Computed values

Sc$_2$Se$_2$Te (1 0 0) surface (space group I-4m2, No. 119), 4.1 Å film by DFT-PBEsol → ionisation energy 5.73 eV
Si2CGe (space group R3m), (11-20) surface, 3.5 Å film by DFT-PBEsol → ionisation energy 5.04 eV
Hf$_2$N$_2$O (0 0 1) surface (space group C2/c, No. 15), 7.2 Å film by PBE0@PBE → ionisation energy 8.14 eV
GaAlP2 (space group P-4m2), (100) surface, 5.8 Å film by DFT-PBE → ionisation energy 5.56 eV
Si (0 0 1) surface (space group C2/m, No. 12), 14.1 Å film, hydrogen-capped by TPSS → ionisation energy 4.85 eV
MgZnO$_2$ (11-20) surface (space group P3m1, No. 156), 6.6 Å film by DFT-PBEsol → ionisation energy 5.53 eV
GaScO3 (space group C2/m), (100) surface, 12.7 Å film by DFT-PBE → ionisation energy 6.49 eV
r-BN (space group R3m), sheet, 2 layers by HSE06@PBE (remark: doubtful) → ionisation energy 6.55 eV
rutile TiO2 (space group P42/mnm), (100) surface, 13.8 Å film by DFT-PBEsol → ionisation energy 7.60 eV [experimental value: TiO2 (P42/mnm): ionisation energy 8 eV ((110) face)]
NaSrAs (space group P-62m), (10-10) surface, 20.2 Å film by DFT-PBEsol → ionisation energy 2.79 eV
SnGe$_3$ (11-20) surface (space group P3m1, No. 156), 4.2 Å film, hydrogen-capped by DFT (LDA) → ionisation energy 5.36 eV
Na2Zn2S3 (space group P21/c), (010) surface, 7.1 Å film by HSE06@PBE → ionisation energy 5.63 eV
InGa$_2$As$_3$ (1 0 0) surface (space group Imm2, No. 44), 4.1 Å film by DFT-PBEsol → ionisation energy 5.20 eV
YTlBr$_4$ (0 1 0) surface (space group Cmmm, No. 65), 15.7 Å film by DFT-PBEsol → ionisation energy 6.42 eV
rock-salt ScN (space group Fm-3m), (001) surface, 6.7 Å film by DFT-PBEsol → ionisation energy 3.54 eV
wurtzite BP (10-10) surface, 11.1 Å film by DFT-PBE → ionisation energy 5.03 eV
SiGe (1 0 0) surface (space group Iba2, No. 45), 10.2 Å film, hydrogen-capped by DFT-r2SCAN → ionisation energy 4.30 eV
Cr2Si2TeS5, sheet by DFT-PBE (remark: not the ground state; doubtful) → ionisation energy 5.44 eV
CaSrO$_4$ (1 0 0) surface (space group I422, No. 97), 12.1 Å film by r2SCAN+D3(BJ) → ionisation energy 3.97 eV
HfO2 (space group Pca21), (100) surface, 10.4 Å film by HSE06@PBE → ionisation energy 8.43 eV
InAgTe$_2$ (1 0 0) surface (space group P-42$_1$m, No. 113), 14.7 Å film by r2SCAN+D3(BJ) → ionisation energy 5.35 eV
Zn$_2$SSe (11-20) surface (space group R3m, No. 160), 3.9 Å film by r2SCAN+rVV10 → ionisation energy 6.17 eV
karrooite (MgTi$_2$O$_5$), (0 0 1)-oriented surface, 10.0 Å film by DFT-PBE → ionisation energy 6.15 eV
Ga2AsP (space group Cm), (010) surface, 17.6 Å film by HSE06@PBE → ionisation energy 5.42 eV
3R-WS2 (space group R3m), sheet, 2 layers by PBE+D3(BJ) (remark: doubtful) → ionisation energy 5.21 eV [experimental value: WS2 (R3m): ionisation energy 5.74 eV (film, 1 layer)]
CoSBr (space group Pmmn, No. 59), sheet, 1 layer by DFT-r2SCAN → ionisation energy 6.03 eV
RbO (1 0 0) surface (space group Immm, No. 71), 8.3 Å film by TPSS → ionisation energy 1.87 eV
Pb5SSe2Te2 (space group R3m), (11-20) surface, 6.6 Å film by PW91 → ionisation energy 4.46 eV
MgCdS$_2$ (11-20) surface (space group P3m1, No. 156), 12.2 Å film by HSE06@PBE → ionisation energy 6.90 eV
Ag$_2$BrI (11-20) surface (space group R3m, No. 160), 8.9 Å film by RPBE+D3 → ionisation energy 5.76 eV
C (space group Fd-3m), (111) surface, 18.6 Å film, hydrogen-capped by HSE06@PBE → ionisation energy 3.97 eV
Ga$_2$AlPAs$_2$ (11-20) surface (space group P3m1, No. 156), 4.0 Å film by PBE0@PBE → ionisation energy 6.26 eV